Computed values

According to PET-OMat-S (machine-learned potential), orthorhombic Si2 Ta1 Ti1 (Pmmm) (lattice parameters set to ZrTiSi$_{2}$ values) has a lowest zone-centre optic mode frequency (negative when imaginary) of -40.18 1/cm.
At the PBEsol level, tetragonal Bi1 La1 O6 Sc2 (I$\bar{4}$2m) shows a cell volume per atom of 12.9 Å³/atom.
According to PBEsol, GaSc5N6 (Amm2) (-0.5% biaxial strain in the (001) plane) has an electron band mass of 0.47 m_0.
According to rev-vdW-DF2, rhombohedral Bi2 Mn1 Se2 Te2 (R3m) (+1% (0001) biaxial strain) has a computed bandgap of 0.45 eV.
According to LDA, monoclinic C3 Si5 (Cm) has an electronic density of states near the Fermi level (within about 0.2 eV) of 0.163 states/eV per atom.
In the lab, CaHg (Pm-3m) shows a melting point of 1234 K (polycrystal, thermal analysis). At the PBEsol level, CsCl-type CaHg (Pm$\bar{3}$m) shows an electronic density of states near the Fermi level (within about 0.2 eV) of 0.558 states/eV per atom, a Fermi-surface average of v$_{F}$ of 7.893 10⁵ m/s and a temperature of fusion (T$_{fus}$) of 1194 K.
According to PBEsol, orthorhombic Al2 N4 Sc1 Y1 (Fmmm) has a hole eff. mass (directional harmonic avg.) of 0.438 m_0 and a relative energy vs. the Pmm2 ordering with 46% heteroatomic pairs of 30.52 meV/atom.
At the LDA level, rhombohedral Al1 Ga1 Sb2 (R3m) (-2.25% axial strain along [0001] at fixed cross-section) shows a lowest zone-centre optic mode frequency (negative when imaginary) of 43.07 1/cm.
At the PBE level, cubic Ga3 Ir4 Zr1 (Im$\bar{3}$m) shows a computed bandgap of 0.00 eV.
According to PET-OMat-S (machine-learned potential), tetragonal Au6 Hf1 In6 Zr3 (I$\bar{4}$2m) (-0.8% (001) biaxial strain) has a cell volume per atom of 20.4 Å³/atom.
According to SevenNet-0 (machine-learned potential), PtCoNiSi6 (P3m1) has a bulk elastic modulus of 163 GPa.
According to PBE0@PBE, CuPt-ordered GaAlAs2 (R3m) has a computed smallest direct gap of 2.213 eV.
According to PBEsol, orthorhombic Pd1 Pt1 Si2 (Pmn2$_{1}$) has a heat of formation of -0.69 eV per atom.
At the PBE level, rhombohedral Cr1 Na1 Se2 (R$\bar{3}$m) shows a lowest zone-centre optic mode frequency (negative when imaginary) of 117.9 1/cm.
According to PBE, delafossite CuAlO$_{2}$ (R$\bar{3}$m) (-0.8% (0001) biaxial strain) has a computed bandgap of 1.97 eV.
According to PBE+U, orthorhombic Ba1 Ca2 O7 V2 (Cmcm) has a max. atomic spin moment m$_{s}$ of 0.970 Bohr magnetons.
When GeO2 (P3221) is measured, the volume is 13.53 Å³/atom (diffraction). At the r²SCAN level, alpha-quartz GeO2 (P3221) shows a cell volume per atom of 13.6 Å³/atom.
Experiment gives Os1 Si1 (P213) a formation enthalpy of -65.2 kJ/mol (298 K). According to PET-OMAD-S (machine-learned potential), hexagonal Os1 Si1 (P6$_{3}$/mmc) (B4-type starting model) has a heat of formation of 0.47 eV per atom.
At the r²SCAN level, rhombohedral Al1 As4 Ga6 P3 (R3m) (+3% axial strain in the [11$\bar{2}$0] direction) shows a computed smallest direct gap of 1.057 eV.
At the r²SCAN level, K3Sb2Cl9 (P321) (+3% biaxial strain in the (0001) plane) shows a strain component in the direction normal to (0001) of -2.040 %.
At the WC level, monoclinic Ge1 O4 Si1 (C2) (+4.5% (001) biaxial strain) shows a computed smallest direct gap of 4.146 eV.
At the r²SCAN level, monoclinic C1 N2 Nb1 Ta2 (Pm) shows an electronic density of states near the Fermi level (within about 0.2 eV) of 0.209 states/eV per atom.
When BaZrO3 (Pm-3m) is measured, the band gap is 5.3 eV (cubic perovskite). At the AM05 level, cubic perovskite BaZrO$_{3}$ shows a computed bandgap of 3.14 eV.
At the HSEsol level, SrFe2P4O14 (P-1) (spins alternating (001) planes) shows a computed bandgap of 3.72 eV.
At the SevenNet-0 (machine-learned potential) level, C15 ScAl$_{2}$ shows a cell volume per atom of 18.2 Å³/atom.
As measured, CdS (phase not stated) has a band gap of 2.42 eV (direct, bulk). According to WC, CdS (P63mc) has a computed bandgap of 0.98 eV.
According to SevenNet-0 (machine-learned potential), monoclinic Pd1 Se1 Te1 (P2$_{1}$/c) (+1.6% axial strain along [001] at fixed cross-section) (remark: doubtful: this method may have relaxed the cell to another structure than the given one) has a strain energy E$_{s}$ of 1.478 meV/atom and a uniaxial stress (+ tensile, − compressive) of 1.289 GPa.
In experiments on Co1 Fe1 (ordered CsCl type, Pm-3m), the ordered moment is 3.05 μB (for Fe, approximate). According to PBEsol, rhombohedral Co1 Fe1 (R$\bar{3}$m) has a Fermi-surface average of v$_{F}$ of 2.713 10⁵ m/s and a max. atomic spin moment m$_{s}$ of 2.359 Bohr magnetons.
Experimentally, TiAl (P4/mmm) has a formation enthalpy of -75 kJ/mol. According to TPSS, B2 TiAl (remark: doubtful: it includes the strain energy of another functional's geometry) has a heat of formation of -0.29 eV per atom.
According to PBEsol, AgNaBr2 (R-3m) (on the lattice of AgNaCl2) has an ε$_{s}$ of 7.0.
At the rigid-ion Morse (force field) level, monoclinic Ge1 O16 Si6 Sn1 (C2) (-1% (010) biaxial strain) shows a cell volume per atom of 14.5 Å³/atom.
According to PBE+U, monoclinic Co1 O8 P2 V1 (P2$_{1}$/m) has a magnetic moment of 0.17 μ_B/atom.